DFT results

Formula, Space group, Functional, Enthalpy of formation [eV per atom], expt.
weissbergite (thallium antimony disulfide), -, r²SCAN0, -0.43, -
orthorhombic zinc germanium dinitride, -, DFT-PBE, -0.17, -
strontianite (strontium carbonate), No. 62, LAK, -2.48, formation enthalpy = -1220.1 kJ/mol (298 K)
Ga₂Sn₂S₅, No. 33, BLYP, -0.61, -
FeB-type titanium monosilicide, No. 62, "MACE-MPA-0 (a learned potential that was trained on PBE), at its own relaxed structure and not DFT's", -0.77, "formation enthalpy = -39.2 kcal/mol, or -0.85 eV/atom (298 K)"
AgInTe2, I-42d, rVV10, -0.22, formation enthalpy = -123 kJ/mol
MnP-type IrSi, Pnma, revTPSS, -0.72, "formation enthalpy = -134 kJ/mol, or -0.694 eV/atom (298 K)"
demicheleite-(Br) (bismuth sulfide bromide), -, DFT-PBEsol, -0.56, "formation enthalpy = -168 kJ/mol (give or take 0.02, at 298 K, from decomposition pressures)"
perovskite europium manganite, -, rVV10, -2.65, -
dicalcium germanide, No. 62, optB86b-vdW, -0.69, -
tin tetrafluoride, No. 139, r²SCANh, -2.65, formation enthalpy = -1188 kJ/mol (298.15 K)
NaBa₂Cu₃S₅, No. 12, SCAN, -1.19, -